First-principles data

compound & space group & system & theory & remark & result & experimental value \\
\hline
Au6CuPdIn2 & P3m1 & superlattice with 1/1 periodicity & DFT (PBEsol) & - & volume per atom 19.0 Å³ per atom & - \\
Cr2Rh & Fd-3m & - & AM05 & - & mean density of states in a window of roughly ±0.4 eV centred on EF 0.913 states/eV per atom & - \\
TaP & I41md & - & RPA@r2SCAN & - & E_form -1.02 eV atom⁻¹ & - \\
Cu4Ge2TeSSe4 & Cm & superlattice with 1/1 periodicity & hybrid DFT (HSE06) & - & absorption edge at α = 10 μm⁻¹ 1.472 eV; optical reflectance for 589 nm light 34.08 %; refractive index at 589 nm 3.281; Im(ñ) at 589 nm 1.258; refractive index at 193 nm 2.309; Im(ñ) at 193 nm 1.569 & - \\
B19 TiAu & Pmma & - & HSEsol & doubtful & volume per atom 16.4 Å³ per atom & TiAu (Pm-3m): volume 17.23 Å³/atom (diffraction) \\
Am2O2BrCl & P2_1/m & superlattice with 2/2 periodicity & DFT (PBEsol) & - & maximum site-projected spin moment 6.015 μ_B & - \\
Co2HfSi2 & I4/mmm & - & BEEF-vdW & - & E_form -0.72 eV atom⁻¹ & - \\
HfZrTiAlN & Pmma & superlattice with 2/2 periodicity & DFT (PBEsol) & - & E_form -1.04 eV atom⁻¹ & - \\
PdRu & P-6m2 & superlattice with 3/3 periodicity & PET-OMAD-S (machine-learned potential) & - & volume per atom 13.9 Å³ per atom & - \\
Sr2Cu2AlGaN2 & P4mm & 1 + 1 superlattice & HSE12s & - & mean density of states in a window of roughly ±0.4 eV centred on EF 0.229 states/eV per atom & - \\
ScCo2AlGa & Cmmm & superlattice with 1/1 periodicity & PET-OMat-S (machine-learned potential) & - & volume per atom 15.3 Å³ per atom & - \\
WPd2Au & R-3m & - & DFT (r2SCAN) & - & length of lattice vector a 2.807 angstrom; lattice constant c 27.65 angstrom; crystal density 15.67 g cm⁻³; avg. NN distance rNN 2.748 angstrom; mean interatomic distance between gold and its 12 nearest neighbouring atoms 2.857 angstrom & - \\